Computed values

CdZn2Ti3 [Cmmm, no. 65] / DFT (r2SCAN) (remark: doubtful) / average volume per atom: 16.5 Å^3/atom
SiC [Pnnm, no. 58], at 3 GPa / DFT (LDA) / average volume per atom: 10.5 Å^3/atom [observed: SiC (24-layer polytype, R3m) at ambient pressure: volume = 10.37 Å³/atom (diffraction)]
LiBrF4 [I-4, no. 82] / rev-vdW-DF2 / average volume per atom: 15.2 Å^3/atom
TiPdGe [F-43m] / DFT (PBEsol) / average volume per atom: 17.0 Å^3/atom [observed: TiPdGe (P-62m): volume = 15.52 Å³/atom (293 K, diffraction)]
CrB2 [R-3m, no. 166] / hybrid DFT (HSE06) / average volume per atom: 7.6 Å^3/atom [observed: CrB2 (P6/mmm): volume = 7.82 Å³/atom (diffraction)]
K2GaO2F [P-3m1] / hybrid DFT (HSE06) / average volume per atom: 13.5 Å^3/atom
HfHgTe2 [R-3m] / DFT (PBEsol) / average volume per atom: 33.6 Å^3/atom
Cu2ZrSc3 [P4/mmm, no. 123], +2.4% biaxial strain in the (001) plane / AM05 / average volume per atom: 19.1 Å^3/atom
In4NSbPAs [Cm] / hybrid DFT (HSE06) / average volume per atom: 25.2 Å^3/atom
Au2InSb [Pm, no. 6], -0.75% uniaxial strain along [010] / DFT (r2SCAN) / average volume per atom: 22.1 Å^3/atom
Ga2Au2Se3Te [R3m, no. 160] / LDA+SOC / average volume per atom: 25.2 Å^3/atom
TiPtCoAl [F-43m] / PET-OMat-S (machine-learned potential) (remark: not the ground state) / average volume per atom: 14.1 Å^3/atom